Simulation summary

HSE06 predicts that Sc6AsS3 (P21/m) has a theoretical electronic band gap of 0.00 eV.
r2SCAN predicts that Dy4SnTe3 (I4/mmm) has a ΔH_f of -1.43 eV atom⁻¹.
r2SCAN gives Zr2Fe3Ir (R-3m) a net magnetic moment μ of 1.11 μ_B/atom.
r2SCAN gives LiMg7 (P-6m2) a density ρ of 1.66 g/cm^3, a ΔE vs. competing phases of 3 meV atom⁻¹, an energy of cohesion of 1.71 eV atom⁻¹ and a density of states at the Fermi energy of 0.36 per eV per atom.
r2SCAN gives ordered In0.5Al0.5Sb (I-42d) a ΔH_f of -0.26 eV atom⁻¹.
r2SCAN gives the dilute limit of Fe doping in Co3Pd (P63/mmc) a Fe solution energy E_sol of -0.10 eV, a dissolution energy of iron at saturation of 0.54 eV and a volume change per Fe solute atom of 1.4 Å^3.
r2SCAN+rVV10 gives Cu2SiTe3 (Cc) a shear modulus of elasticity of 29 GPa and an E-modulus of 75 GPa.
r2SCAN gives Na2ZrGeO5 (P21/c) a bulk modulus of 101 GPa.
derived from HSE06, and from the study of doping limits (r2SCAN+rVV10, against HSE06's band edges) predicts that MgAl2GeN4 (I-42m) has a separation of the n-type and p-type Fermi-level pinning energies of 1.12 eV.
HSE06 predicts that TlNbTeO6 (Ima2) has a theoretical direct gap E_g^dir of 4.41 eV and a theoretical band gap with SOC of 4.14 eV.
r2SCAN predicts that La2CuSi2 (C2/m) has an average surface energy of the equilibrium crystal shape of 0.87 J m⁻², an area fraction of the dominant facet family in the Wulff shape of 36 %, a particle flatness (Wulff model) of 1.556, a crystal elongation from the Wulff construction of 1.05, a Wulff shape sphericity Ψ of 0.89 and a nanoparticle formation energy (size 5 nm) of -0.493 eV atom⁻¹.
r2SCAN+rVV10 gives Bi4Te3Se3 (R3m) a ΔH_f of -0.37 eV atom⁻¹.
r2SCAN gives GeV16Si7O56 (R-3) a shear modulus of elasticity of 50 GPa and an E-modulus of 120 GPa.
r2SCAN predicts that the (20-3) surface of Cu16InAl15Se16S16 (C2) has a surface energy σ of 0.53 J m⁻².
r2SCAN gives a neutral Zn vacancy in AgZnGaSe3 (Cm) (remark: unsure) a change in total supercell magnetisation on introducing a vacancy of 0.00 μ_B.
r2SCAN predicts that Pt5HgP (P4/mmm) has a ΔH_f of -0.25 eV atom⁻¹.
r2SCAN+rVV10 predicts that Ca5Pt3 (I4/mcm) has a cell volume per atom of 23.8 Å³ per atom.
r2SCAN+rVV10 predicts that the CsHg4Ga5Se12(001) surface (P1) has a surface energy σ of 0.48 J m⁻².
r2SCAN+rVV10 gives thallium tetrafluoroborate (TlBF4) (Pnma) a ΔH_f of -2.84 eV atom⁻¹.
r2SCAN+rVV10 gives MgHg2Se3 (Cc) a shear modulus of elasticity of 14 GPa and an E-modulus of 38 GPa.
r2SCAN predicts that NiGeTeO6 (P42nm) has a shear modulus of elasticity of 112 GPa and an E-modulus of 287 GPa.
r2SCAN predicts that ScWSi (Pnma) has a bulk modulus of 162 GPa.
r2SCAN+rVV10 predicts that Sc9In6CTe18 (Cm) (no spin) has a cell volume per atom of 29.7 Å³ per atom.
r2SCAN predicts that AgTi48S24 (Pm) (no spin) has a ΔH_f of -1.15 eV atom⁻¹.
r2SCAN gives bismuth dioxide (BiO2) (C2/c) a cell volume per atom of 14.3 Å³ per atom. Measurements on it find a volume of 13.98 Å³/atom (diffraction).
r2SCAN predicts that CuMg2BS4 (I-4) has a density ρ of 2.90 g/cm^3, a ΔE vs. competing phases of 71 meV atom⁻¹ and an energy of cohesion of 4.14 eV atom⁻¹.
r2SCAN predicts that CaBeO2 (I-42d) has a ΔH_f of -2.91 eV atom⁻¹.
r2SCAN predicts that HfCuSi (Pnma) has a net magnetic moment μ of 0.00 μ_B/atom.
r2SCAN predicts that Ti3Ni2Zn3 (P-62m) has a shear modulus of elasticity of 57 GPa and an E-modulus of 150 GPa.
r2SCAN predicts that BaCu8Si4 (I4/mcm) has a theoretical electronic band gap of 0.00 eV.
r2SCAN+rVV10 predicts that the PbPo2(112) surface (I4/mcm) has a workfunction of 4.23 eV.
the Bethe-Salpeter equation (on r2SCAN's bands) predicts that Ba6PtTi5O18 (P3m1) (gap: HSE06) has a S_1 exciton binding energy (BSE) of 0.865 eV, an energy of the first non-dark singlet exciton relative to the lowest singlet of 9 meV and a singlet–triplet exchange splitting of the lowest exciton of 322.8 meV.